Computed values

According to DFT (PBEsol), a sheet of SnGeSe2 (+4% biaxial strain in its plane) (remark: without LO-TO splitting) has a top optical phonon of 232 cm⁻¹. According to SevenNet-l3i5 (machine-learned potential), BaSc2ZrO6 (I-42m, No. 121) (remark: without LO-TO splitting) has a top optical phonon of 698 cm⁻¹. According to DFT (PBEsol), wurtzite GaN (P63mc) (+3% biaxial strain in the (11-20) plane) (remark: without LO-TO splitting) has a top optical phonon of 628 cm⁻¹. As measured, unstrained GaN (P63mc) has a highest zone-centre phonon of 692 cm⁻¹ (300 K, inelastic x-ray scattering). According to DFT (PBE), GeSi3 (P3m1, No. 156) (remark: without LO-TO splitting) has a top optical phonon of 484 cm⁻¹. As measured, Si0.75Ge0.25 (diamond-type random alloy, Fd-3m) has a highest zone-centre phonon of 502 cm⁻¹ (film, 300 K, Raman scattering). At the PET-OMat-S (machine-learned potential) level, Cr6BSnSi (P-6) (remark: without LO-TO splitting) shows a top optical phonon of 655 cm⁻¹. According to PET-OMat-S (machine-learned potential), Ba2NbTiO6 (P4/mmm, No. 123) (+2.25% [100]/[001] shear strain) (remark: without LO-TO splitting) has a top optical phonon of 611 cm⁻¹. At the DFT (PBEsol) level, NaAgClBr (R3m) (remark: without LO-TO splitting) shows a top optical phonon of 168 cm⁻¹. According to MACE-MPA-0 (machine-learned potential), In3BN4 (P3m1, No. 156) (remark: without LO-TO splitting) has a top optical phonon of 1068 cm⁻¹. According to DFT-LDA, WMoO4 (P-6m2, No. 187) (ε_[1-100] = -1%, uniaxial) (remark: without LO-TO splitting) has a top optical phonon of 751 cm⁻¹. According to MACE-MPA-0 (machine-learned potential), GaSb (gallium antimonide) (using the GaBi cell parameters) (remark: without LO-TO splitting) has a top optical phonon of 179 cm⁻¹. Experiment gives GaSb (F-43m) a highest zone-centre phonon of 226 cm⁻¹ (by Raman scattering, on a bulk sample). At the DFT (PBEsol) level, delafossite CuInO2 (R-3m) (-2% biaxial strain in the (0001) plane) (remark: without LO-TO splitting) shows a top optical phonon of 663 cm⁻¹. In experiments on unstrained CuInO2 (3-layer polytype, R-3m), the highest zone-centre phonon is 678 cm⁻¹ (powder, Raman). According to EAM (force field), CuAl2 (P-3m1) (remark: doubtful: it relaxed to a cell whose proportions differ from the given one's by over 8%; without LO-TO splitting) has a top optical phonon of 277 cm⁻¹. According to PET-MAD-S 1.6 (machine-learned potential), Nb3WO8 (P2/m) (remark: without LO-TO splitting) has a top optical phonon of 692 cm⁻¹. At the PET-MAD-S 1.6+D3(BJ) (machine-learned potential) level, YCuTe2 (P3m1, No. 156) ((10-10) biaxial strain, ε_∥ = +2.4%, ε_⊥ = 0) (remark: without LO-TO splitting) shows a top optical phonon of 183 cm⁻¹. According to PET-OMAD-S+D3(BJ) (machine-learned potential), In2SeS (R3m, No. 160) (-0.75% isotropic strain within the (0001) plane) (remark: without LO-TO splitting) has a top optical phonon of 274 cm⁻¹. At the DFT-LDA level, zinc-blende SiGe (F-43m) (remark: without LO-TO splitting) shows a top optical phonon of 412 cm⁻¹. Experimentally, Si0.5Ge0.5 (diamond-type random alloy, Fd-3m) has a highest zone-centre phonon of 490 cm⁻¹ (film, 300 K, Raman scattering).